compound	space group	case	theory	remark	result	measured
CsAuS	Cmcm, no. 63	-	hybrid DFT (HSE06)	-	calculated bandgap 2.72 eV	-
CdP4	P21/c	-	r2SCAN, averaged at 300 K	-	⟨mh*⟩ 0.27 m_e	-
NaLa3Zn4I2	R-3m, no. 166	-	DFT (r2SCAN)	-	ratio of the second-smallest to the smallest plasma frequency 4.7	-
HfBe	Cmcm, no. 63	-	DFT (r2SCAN)	the magnetic order is undecided	net magnetic moment μ 0.15 Bohr magnetons per atom	-
LaGaN2	I-42d, no. 122	-	r2SCAN+rVV10	-	cell volume per atom 14.3 A^3/atom	-
AlAsO4	Cmmm, no. 65	compare: structure	DFT (PBEsol)	-	GGA-PBEsol atomic volume 9.04 A^3/atom; E_form at the PBEsol level -2.051 eV atom⁻¹	AlAsO4 (P3121): volume = 13.66 Å³/atom (diffraction), formation enthalpy = -1431.1 kJ/mol (298.15 K)
CdIn3	Pm-3m	-	DFT (r2SCAN)	-	cell volume per atom 25.2 A^3/atom	-
brannerite CdV2O6	-	-	hybrid DFT (HSE06)	-	calculated smallest valence-to-conduction band separation at the same k-point 3.68 eV	-
BaSbTe2	P4/mmm, no. 123	wavelength: 633, thickness: 10	PBEsol, for the best-conducting or the mean polarisation	-	lowest plasmon energy ħω_p (highest-conductivity or averaged polarization) 13.22 eV	-
AlSn2Cl7	P31m, no. 157	-	rev-vdW-DF2	-	net magnetic moment μ 0.00 Bohr magnetons per atom	-
NaAu	R-3m	-	DFT (r2SCAN)	-	ΔEf -0.35 eV atom⁻¹	-
Mo2OsB2	Pnnm, no. 58	-	DFT (r2SCAN)	-	mass per unit volume 12.09 g/cm^3; energy relative to the most stable decomposition products 50 meV/atom; E_coh 6.72 eV atom⁻¹; density of states at the Fermi level 0.56 per eV per atom	-
Sc3PtCd5	P-6, no. 174	-	DFT (PBEsol)	-	net magnetic moment μ 0.00 Bohr magnetons per atom	-
YBeAlSi2	P3m1, no. 156	-	DFT (r2SCAN)	-	net magnetic moment μ 0.00 Bohr magnetons per atom	-
MgPd2Be	P4/mmm, no. 123	element: Pd	a learned potential, harmonic, on a structure that the potential relaxed and DFT didn't	-	minimum optical mode frequency at Γ from a machine-learning force field (MLFF, imaginary modes negative) 92 cm⁻¹; highest Γ-point phonon frequency without LO-TO splitting (machine-learning potential) 414 cm⁻¹; MLIP-predicted frequency of the softest cell-doubling mode (negative for an unstable mode) 64 cm⁻¹; most negative phonon frequency (MLIP, 0 if no imaginary modes) 0 cm⁻¹; maximum phonon frequency (machine-learning potential) 414 cm⁻¹; mean phonon frequency ⟨ω⟩ (MLIP) 226 cm⁻¹	-
BaAu4	I4/mmm, no. 139	-	DFT (r2SCAN)	-	mass per unit volume 12.54 g/cm^3; energy relative to the most stable decomposition products 33 meV/atom; density of states at the Fermi level 0.18 per eV per atom	-